First-principles data

With PET-OMat-S (machine-learned potential), we obtain for SnGaSrH (P3m1, trigonal) (uniaxially strained by +1.5% along [0001]) a volume per atom of 22.7 A^3/atom. As measured, unstrained SnGaSrH (P3m1) has a volume of 22.59 Å³/atom (diffraction).